vdW-DF-cx gives TaNbO5 in P21/m, monoclinic a formation energy per atom of -2.9 eV atom⁻¹.
PBE predicts that Fe7Ni in Im-3m, cubic (+3% axial strain in the [110] direction) has a DOS spin polarization near EF of -28.36 %, a maximum local spin moment of 2.592 μ_B, a strain energy per atom of 6.148 meV/atom and a uniaxial stress (tension positive) of 5.994 GPa.
r2SCAN predicts that La4LuSc3O12 in P-1, triclinic (+1% axial strain in the [001] direction) has a strain energy per atom of 0.658 meV/atom and a uniaxial stress (tension positive) of 1.833 GPa.
r2SCAN+rVV10 gives PbHgS2 in R-3m a conduction-band effective mass of 0.19 m_0.
PBE gives Y2ScInN4 in I-4m2 (+3% biaxial strain in the (001) plane) (remark: doubtful) a ⟨ε∞⟩ of 9.984.
MACE-MPA-0 (machine-learned potential) predicts that cubic strontium titanium oxide has an isotropic shear modulus μ (Hill approximation) of 108.2 GPa, a VRH Young's modulus of 268.9 GPa, an elastic stiffness coefficient c11 of 313.9 GPa, an elastic stiffness coefficient c12 of 103.9 GPa, an elastic stiffness coefficient c44 of 110.5 GPa and a Hill-averaged Poisson ratio of 0.242. Experiment gives SrTiO3 (Pm-3m) a shear modulus of 117 GPa (perovskite, isotropic aggregate), a Young's modulus of 285 GPa, a C11 of 316 GPa (cubic, single crystal, 298 K, adiabatic), a C12 of 102.5 GPa (cubic perovskite, single crystal, 295 K), a C44 of 125 GPa (cubic perovskite, resonant ultrasound spectroscopy) and a Poisson's ratio of 0.24.
PBEsol predicts that scandium(III) oxide (Sc2O3) in C2/m, monoclinic has a volumetric mass density of 3.862 g cm⁻³, a mean NN distance of 2.024 Å, an a-axis length of 11.78 Å, a unit cell dimension b of 3.137 Å, a cell parameter along the c axis of 6.720 Å and a β (conventional cell) of 107.3 °. Measurements on Sc2O3 (Ia-3) find a density of 3.86 g/cm³ (calculated theoretical (pore-free) density).
PBEsol predicts that CsTiOSe in Pmm2, orthorhombic has a total magnetic moment per atom of 0.2 μB/atom.
revPBE predicts that ordered PbTi0.5Hf0.5O3 in Amm2, orthorhombic has a hole effective mass (harmonic mean over directions) of 0.565 m_0.
PBEsol predicts that ordered Hg0.5Zn0.5S0.5Se0.5 in R3m, rhombohedral has a V/N of 24 Å³ per atom.
r2SCAN predicts that Mg2Cd3ZnTe6 in C222, orthorhombic (+0.5% axial strain in the [100] direction) has a conduction-band effective mass of 0.14 m_0.
PBEsol gives tetragonal barium dioxide in I4/mmm, tetragonal a theoretical Eg (direct) of 2.012 eV.
r2SCAN gives In3Ga2AlSb6 in Cm, monoclinic a V/N of 32 Å³ per atom.
PBE gives SrPbZrHfO6 in I-4, tetragonal a theoretical Eg (direct) of 3.421 eV.
PET-OMAD-S (machine-learned potential) predicts that caesium germanium chloride (CsGeCl3) in R3m, rhombohedral has a V/N of 30 Å³ per atom.
PBE gives YScGaN3 in P3m1, trigonal a min. optical phonon freq. at Γ (imag. as negative) of 82.04 cm-1 and a ⟨ε∞⟩ of 9.693.
vdW-DF-C09 gives ZrTiGe2 in Cmmm a V/N of 17 Å³ per atom.
PBE gives rutile VO2 in P42/mnm (+2.25% shear strain between [001] and [110]) a mean NN distance of 1.919 Å, a minimum first-shell distance around V of 1.913 Å and a d_max from V to its first coordination shell of 1.946 Å.
PBE predicts that Ti2Mo2C3 in R3m, rhombohedral (biaxial ε∥ = +1%, (0001) plane) has a theoretical band-gap energy of 0.0 eV.
rev-vdW-DF2 predicts that 2H-NbS2 in P63/mmc has a density of states within about 0.2 eV of the Fermi energy of 0.890 states/eV per atom.
r2SCAN predicts that LaHfNO2 in Imma, orthorhombic has a volumetric mass density of 8.687 g cm⁻³, a mean NN distance of 2.151 Å, an a-axis length of 5.747 Å, a unit cell dimension b of 8.348 Å, a cell parameter along the c axis of 5.792 Å and a shortest Hf–X distance (X any atom) of 2.085 Å.
PBE gives CoAuCuIn in F-43m, cubic (biaxial ε∥ = -1.2%, (110) plane) a density of states within about 0.2 eV of the Fermi energy of 0.639 states/eV per atom, a mean Fermi velocity ⟨vF⟩ of 4.625 10⁵ m/s, a DOS spin polarization near EF of -25.04 % and a maximum local spin moment of 0.547 μ_B.
r2SCAN+D3(BJ)-ATM gives Ti8C5 in R-3m (+1% biaxial strain in the (11-20) plane) a density of states within about 0.4 eV of the Fermi energy of 0.476 states/eV per atom, a strain energy per atom of 3.070 meV/atom and a mean in-plane stress (negative in compression) of 3.899 GPa.
r2SCAN gives Li2PdIn in F-43m, cubic a density of states within about 0.2 eV of the Fermi energy of 0.353 states/eV per atom and a mean Fermi velocity ⟨vF⟩ of 9.325 10⁵ m/s.
vdW-DF-cx gives YSc6InN8 in Cmmm, orthorhombic a conduction-band effective mass of 0.25 m_0.
PBE predicts that Hf3GeO8 in Pmm2, orthorhombic has a volumetric mass density of 9.124 g cm⁻³, a mean NN distance of 1.959 Å, an a-axis length of 3.525 Å, a unit cell dimension b of 7.096 Å, a cell parameter along the c axis of 5.356 Å and a mean Ge-site bond distance (CN = 4) of 1.903 Å.
PBEsol gives β-Ge3N4 in P63/m (+2.4% uniaxial strain along [0001]) (remark: doubtful: it includes the strain energy of another functional's geometry) a strain energy per atom of 4.432 meV/atom.
rVV10 predicts that L12 Ag3In has a mean Fermi velocity ⟨vF⟩ of 11.69 10⁵ m/s, an isotropic shear modulus μ (Hill approximation) of 19.44 GPa, a VRH Young's modulus of 53.85 GPa, an elastic stiffness coefficient c11 of 89.84 GPa, an elastic stiffness coefficient c12 of 72.37 GPa and an elastic stiffness coefficient c44 of 32.93 GPa. Experiment gives Ag3In (alloy, P63/mmc) a Young's modulus of 82.3 GPa (303 K, nanoindentation).
PBEsol gives a sheet of Hf2TiSe6 (+2% uniaxial strain in its plane, at right angles to a shortest lattice vector, other dimensions held) a CBM depth below vacuum of 5.3 eV.
PBE predicts that ZnSnCSe in I212121, orthorhombic (-0.75% axial strain in the [010] direction) has an a-axis length of 5.259 Å, a unit cell dimension b of 5.286 Å, a cell parameter along the c axis of 11.43 Å, a volumetric mass density of 5.751 g cm⁻³, a mean NN distance of 2.233 Å and a minimum first-shell distance around C of 2.057 Å.
PBE predicts that W2MoO9 in Cmmm, orthorhombic has a V/N of 15 Å³ per atom.
PET-OMAD-S (machine-learned potential) predicts that ordered Al0.25In0.25Ga0.5Sb in Pm, monoclinic (biaxial ε∥ = -0.8%, (001) plane) has a V/N of 30 Å³ per atom.